Calculated properties

Experimentally, O2Sn (P42/mnm) has a band gap of 3.6 eV (n-type). Experimentally, O2Sn (cassiterite, P42/mnm) has a density of 6.95 g/cm³ (single crystal). Experimentally, O2Sn (rutile, P42/mnm) has a band gap of 3.7 eV. Within HSE06, orthorhombic O<sub>2</sub>Sn [Pbcn] is found to have a calculated smallest direct band-gap energy E<sub>g</sub>,dir of 3.08 eV, a bandgap calculated with spin–orbit coupling (SOC) of 3.09 eV, a volumetric mass density of 6.99 g/cm³ and a decomposition energy ΔE<sub>d</sub> (compound minus competing phases) of 12 meV/atom. Within the study of a defect in HSE06 (with r²SCAN's lattice and size correction), a Ni interstitial defect in triclinic Ag<sub>3</sub>Cu<sub>3</sub>P<sub>2</sub>S<sub>8</sub> [P1] is found to have a depth of the defect donor level from the conduction band edge (HSE06 hybrid functional) of 1.97 eV, an acceptor transition level of the defect above the valence band maximum (HSE06) of 2.38 eV and a HSE06 energy separation between the deepest defect level and the nearest band edge of 0.47 eV. Ti3N [R-3c] was studied in r²SCAN+rVV10, where its modulus of elasticity in shear equals 89 GPa and its E equals 228 GPa. Within PBEsol, Sc3NiSi3 [C2/m] is found to have an incompressibility of 121 GPa. orthorhombic Mg<sub>3</sub>SeTe<sub>2</sub> [Cmc2<sub>1</sub>] was studied in r²SCAN+rVV10, where its net spin moment equals 0.00 μ_B/atom. Within an estimate of Ce³⁺'s light (r²SCAN+U ΔSCF and a learned potential's force constants), rhombohedral F<sub>6</sub>SiSr [R-3m] is found to have an estimated Stokes shift for trivalent cerium of 0.59 eV and an estimated FWHM of each of the two Ce³⁺ emission bands at 300 K of 298 meV. Within r²SCAN+rVV10, monoclinic Cd(C<sub>6</sub>H<sub>4</sub>N<sub>5</sub>)<sub>2</sub>·2H<sub>2</sub>O [P2<sub>1</sub>/c] is found to have a volumetric mass density of 2.07 g/cm³, a decomposition energy ΔE<sub>d</sub> (compound minus competing phases) of 224 meV/atom and a cohesive energy (E<sub>coh</sub>) of 4.84 eV atom⁻¹. orthorhombic Hf<sub>2</sub>O<sub>6</sub>Ti [Pbcn] (gap: HSE06, wavelength: 589, thickness: 500) was studied in r²SCAN with independent particles and HSE06's gap, where its difference in optical absorption threshold between polarizations equals 0.02 eV, its α(589 nm) equals 0.00 per μm, its theoretical maximum solar cell efficiency for a film 500 nm thick equals 0.0 %, its high-frequency dielectric constant ε<sub>∞</sub> in the independent-particle approximation equals 4.56 and its Abbe number equals 33.5. K2CuNbSe4 [Fddd] was studied in HSE06, where its calculated smallest direct band-gap energy E<sub>g</sub>,dir equals 2.68 eV and its bandgap calculated with spin–orbit coupling (SOC) equals 2.47 eV. Within HSE06+D3, Ag2PbSeS2 [Cmc21] is found to have an atomic volume of 25.4 Å³/atom. Ca7GaNb8F48 [P-1] was studied in r2SCAN, where its calculated band gap equals 0.00 eV. Within r2SCAN, orthorhombic CrPRu [Pnma] is found to have a formation energy from the elements of -0.63 eV atom⁻¹. tetragonal Fe<sub>5</sub>Pt<sub>4</sub> [I4/mmm] was studied in r2SCAN, where its maximum on-site magnetic moment equals 3.20 μ_B, its saturation magnetization equals 1.59 T, its modulus of the electron spin polarization P(E<sub>F</sub>) equals 55 % and its energetic preference for ferromagnetism over the lowest-lying alternative ordering equals 96 meV per magnetic atom. orthorhombic HfN<sub>4</sub>Ti<sub>3</sub> (201) [Cmmm] (sites: 1) was studied in RPA, on RPBE's structures, where its H adsorption energy (RPA) equals -0.24 eV. The (10-17) surface of CdGa2SnO6 [R3] was studied in r2SCAN (remark: may be polar), where its surface energy σ equals 1.19 J/m^2. Within r²SCAN+rVV10, WIn16Ga15Sb32 [I-4m2] is found to have an atomic volume of 31.5 Å³/atom. Within r2SCAN, rhombohedral BPt (10-11) [R-3m] is found to have an E<sub>vac</sub> − E<sub>F</sub> of 5.13 eV. When O14Pb3TeV2Zn3 (P321) is measured, the band gap is 3.68 eV (trigonal). dugganite-type O<sub>14</sub>Pb<sub>3</sub>TeV<sub>2</sub>Zn<sub>3</sub> was studied in HSE06, where its calculated band gap equals 4.31 eV. Within r2SCAN, cubic GeV<sub>7</sub> [Im-3m] is found to have an atomic volume of 13.2 Å³/atom. Within r2SCAN, scheelite-type CaMoO4 [I41/a] is found to have a hole polaron level depth (ε<sub>pol</sub> − E<sub>VBM</sub>) of 1.32 eV and an energy gain upon hole self-trapping of 0.411 eV. tetragonal Ag<sub>2</sub>CdSiTe<sub>4</sub> [I-42m] was studied in HSE06+D3, where its atomic volume equals 29.9 Å³/atom. Within r²SCAN+rVV10, the (0001) surface of AgSn2Te3 [P-3m1] is found to have a surface energy σ of 0.53 J/m^2. orthorhombic AlGaN<sub>2</sub> (100) [Pna2<sub>1</sub>] was studied in band alignment in G0W0 (on r²SCAN's bands), where its ionization energy (G0W0) equals 7.40 eV and its EA (G0W0, most stable surface) equals 2.46 eV. tetragonal GeO<sub>5</sub>Sr<sub>3</sub> [I4cm] was studied in HSE06, where its calculated band gap equals 4.45 eV. The (21-31) surface of Pd15P2 [R-3] was studied in r²SCAN+rVV10, where its E<sub>vac</sub> − E<sub>F</sub> equals 4.94 eV. Within r²SCAN+rVV10, triclinic F<sub>36</sub>MnMo<sub>3</sub>O<sub>4</sub>Sb<sub>4</sub> [P1] (remark: the magnetic order is undecided) is found to have a maximum on-site magnetic moment of 0.95 μ_B, a saturation magnetization of 0.02 T and an energetic preference for ferromagnetism over the lowest-lying alternative ordering of 0.0 meV per magnetic atom. orthorhombic BaCdS<sub>2</sub> [Pnma] was studied in HSE06, where its calculated smallest direct band-gap energy E<sub>g</sub>,dir equals 2.64 eV and its bandgap calculated with spin–orbit coupling (SOC) equals 2.64 eV. Within r2SCAN, a neutral vacant N site in hexagonal NSnTi<sub>2</sub> [P6<sub>3</sub>/mmc] is found to have a total magnetic moment change ΔM upon vacancy formation of 0.00 μ_B. Al on Si's site in CdIn2SiAs4 [I-42m] was studied in a hydrogen-like model (on r²SCAN+rVV10's band mass) (remark: a hydrogen-like estimate), where its acceptor charge transition level referenced to the VBM equals 0.02 eV and its ionisation energy of the defect's deepest level with respect to the closer band edge equals 0.02 eV. Within r2SCAN, calcium ferrite-type NaO<sub>4</sub>Ti<sub>2</sub> (001) is found to have an E<sub>vac</sub> − E<sub>F</sub> of 2.97 eV. Within r²SCAN+rVV10, trigonal Bi<sub>2</sub>SbSe<sub>3</sub> [P-3m1] is found to have a modulus of elasticity in shear of 20 GPa and an E of 51 GPa. orthorhombic Ga<sub>2</sub>GeLa<sub>2</sub> [Cmcm] was studied in r2SCAN, where its formation energy from the elements equals -0.87 eV atom⁻¹.